{"compound": "CCuNO", "space_group": "#63", "method": "TPSS", "calculated lowest direct bandgap [eV]": 1.974}
{"compound": "Rb3CrO8", "space_group": "I-42m", "method": "SevenNet-0+D3(BJ) (machine-learned potential)", "remark": "without LO-TO splitting", "highest-frequency Γ mode without LO–TO splitting [cm-1]": 894, "experimental value": "highest zone-centre phonon = 916 cm⁻¹ (powder, room-temperature Raman)"}
{"compound": "C20H14N2S6", "space_group": "P21/c", "method": "HSE06+D3(BJ)", "calculated lowest direct bandgap [eV]": 1.693}
{"compound": "Co7Ni2Pt", "space_group": "#156", "method": "MACE-MPA-0 (machine-learned potential)", "remark": "without LO-TO splitting", "highest-frequency Γ mode without LO–TO splitting [cm-1]": 260}
{"compound": "BiCuO2", "space_group": "#11", "method": "r²SCAN+D3(BJ)", "average volume per atom [Å³/atom]": 15.7}
{"compound": "Ga2IrRu", "space_group": "#225", "method": "DFT (PBEsol)", "K0 [GPa]": 240}
{"compound": "VMn2Si", "space_group": "P4/mmm", "system": "-1.5% biaxial strain in the (001) plane", "method": "DFT (PBEsol)", "cell parameter a [angstrom]": 3.858, "lattice constant c [angstrom]": 2.908, "density [g/cm3]": 7.247, "mean NN distance [angstrom]": 2.416, "shortest Mn–neighbor distance in the first coordination shell [angstrom]": 2.416, "maximum distance from Mn to its first-shell neighbors [angstrom]": 2.416}
{"compound": "AlCuPt2", "space_group": "#47", "method": "DFT (PBEsol)", "lowest optical-branch frequency at the BZ center (negative for an imaginary mode) [cm-1]": 88.17}